C6H4Br2O2S (Cc): calculated and measured properties

Volume
- experiment: 13.84 Å³/atom (173 K, diffraction)
- experiment: 13.72 Å³/atom (100 K, diffraction)
- calculated, r2SCAN+rVV10: 13.31 Å³/atom